Computed values

According to scalar-relativistic ωB97M-V, a pair of neutral He and Nb atoms in vacuum (energies in the center-of-mass system, collision at zero impact parameter, lowest state found) (remark: not checked against measurements) has a closest-approach distance at 1000 eV of 0.2592 Å and a closest-approach distance at 3000 eV of 0.1461 Å. At the PBEsol ΔSCF on r²SCAN+rVV10 geometries level, a surface O atom (bonded to Hf, and to O of the adsorbate; 0.7 Å above the adsorbate-free surface's top heavy atom) beside reacted O3 (split into O2 (on Hf) and O (on Hf and O)) on bare monoclinic HfO2(001) (coverage 0.95 per nm²) (remark: its lab check passed, but had no case like this; the surface is metastable, as it has a lower form; other products may be lower; less sure, as electrons probably drifted into a level that the hole pulls down) shows a binding energy E_b of the oxygen 1s level with respect to the vacuum level of the surface without adsorbates (calibrated to one measured line) of 538.46 eV and an O 1s core-level shift with respect to the substrate line of 2.28 eV. At the r2SCAN meta-GGA level, vacancy-assisted Ti migration in Ta2N (tantalum heminitride) (space group P-31m) (Ta-site substitutional–vacancy pair, vacancy also on the Ta site) (remark: not checked against measurements; activation energies built on it missed their lab check) shows a migration barrier within the (001) plane of 3.57 eV, an upper bound on the migration barrier for three-dimensional diffusion of 4.17 eV and a highest saddle-point energy for solute jumps, relative to the most stable solute–vacancy pair of 3.57 eV. According to scalar-relativistic ωB97M-V, a pair of neutral Sn and Hg atoms in vacuum (energies in the center-of-mass system, collision at zero impact parameter, lowest state found) (remark: not checked against measurements) has a closest-approach distance at 1 eV of 2.245 Å, a closest-approach distance at 3 eV of 2.066 Å, a closest-approach distance at 10 eV of 1.817 Å, a closest-approach distance at 30 eV of 1.566 Å, a closest-approach distance at 100 eV of 1.286 Å and a closest-approach distance at 300 eV of 1.027 Å. At the HSE06 ΔSCF on r²SCAN+rVV10 geometries level, a surface O atom (bonded to H, and to F of the adsorbate; accepting an H bond from O, donating an H bond to O; 1.0 Å above the adsorbate-free surface's top heavy atom) beside reacted F2 (split into F (on Si) and FHO (with OH from the slab, with no bond to the surface)) on α-cristobalite SiO2(101) with 4.9 single silanols per nm² (coverage 0.61 per nm²) (remark: its lab check passed, but had no case like this; other products may be lower; less sure, as electrons probably drifted into a level that the hole pulls down) shows a binding energy E_b of the oxygen 1s level with respect to the vacuum level of the surface without adsorbates (calibrated to one measured line) of 540.85 eV and an O 1s core-level shift with respect to the substrate line of 2.90 eV. At the RPBE level, intermetallic ScNi2Ga (space group Fm-3m) shows a lattice constant a of 6.1123 Å. Experiment gives it a = 6.025 Å (diffraction). According to r²SCAN+rVV10, the reaction N-SiH2I* + H → N-SiH2* + HI (ligand's removal by a hydrogen atom; following N-H* + SiH2I2 → N-SiH2I* + HI; the grafted Si is bonded to one NH of the surface) on β-Si3N4(0001) with NH2 at 6.0 × 10¹⁴ cm⁻² and NH at 6.0 × 10¹⁴ cm⁻² (1.50 nm² supercell) (remark: not checked against measurements; the saddle may be that of another motion) has an E(TS) − E(adsorbed reactants) of 0.19 eV, a relative energy of the TS (separated reactants = 0) of 0.03 eV, an activation barrier for the reverse reaction, starting from the adsorbed products of 0.03 eV and an overall barrier for reaction and desorption, taken as the largest uphill energy difference from any earlier to any later state of 0.44 eV. At the HSE06 hybrid DFT level, intermetallic Y2CoGa8 (space group P4/mmm) (r²SCAN geometry) shows a Sharvin conductance per unit area through the (001) plane of 0.331 ×10¹⁵ S/m², a Sharvin conductance per unit area through the (100) plane of 0.587 ×10¹⁵ S/m², a Sharvin conductance per unit area through the (110) plane of 0.614 ×10¹⁵ S/m², a Sharvin conductance per unit area through the (101) plane of 0.567 ×10¹⁵ S/m² and a Sharvin conductance per unit area through the (111) plane of 0.598 ×10¹⁵ S/m². At the r²SCAN+rVV10//rev-vdW-DF2 level, the reaction CH3NH2* → CH2NH2* + H* on Ni/Si-terminated NiSi(111) (remark: the same calculation in rev-vdW-DF2 missed its lab check; a much lower path may exist) shows an activation energy from the adsorbed reactant of 1.92 eV and a transition-state energy relative to the gas-phase reactant of 0.23 eV. According to HSE06 hybrid DFT, a substitutional Pt atom in diamond-cubic germanium (space group Fd-3m) (remark: a further charge may be stable; this method missed its lab check) has a q_max (stable charge states) of 0.00 e. According to r²SCAN-D4//ωB97X-D3(BJ), gaseous RuO2I (name: iododioxoruthenium) (remark: not checked against measurements) has a vertical ionization energy of 9.52 eV and an adiabatic electron affinity (EA_a) of 3.07 eV. At the optB88-vdW//rev-vdW-DF2 level, the surface reaction Rh(CH2CHCH2)3(ads) + O(ads) → Rh(CH2CHCH2)2(ads) + CH2CHCH2O(ads) on Rh(111) bearing 5.1 preadsorbed O per nm² (surface cell area 1.57 nm²) (remark: the same calculation in rev-vdW-DF2 missed its lab check on clean surfaces' barriers; the barrier may be too high, as the path starts above the reactants' lowest state; the barrier may be too low, as DFT didn't follow the whole path; DFT didn't follow the whole path) shows an E_TS − E_IS, with the reactants adsorbed separately as the initial state of 1.97 eV.